Compound	Symmetry	System	lab value	Method	Calculated widest gap near the Fermi level [eV]	Calculated gap between filled and empty levels [eV]
trigonal NaS	P31m	neutral point defect v(Na) (site 2 of 2), calculated in a cell of 36 atoms	-	DFT-PBE	0.997	0.000
monoclinic Sc4SnO8	C2/m	neutral point defect v(O) (next to 1 Sc and 2 Sn), calculated in a cell of 26 atoms	-	DFT (r2SCAN)	1.994	1.994
tetragonal ordered AlAs0.5Sb0.5	P-4m2	-	-	DFT-PBEsol	0.655	0.655
diamond cubic Si	Fd-3m	-	band gap 1.12 eV (diamond cubic, 300 K, absorptance spectroscopy with Tauc analysis)	HSE06@PBE	1.153	1.153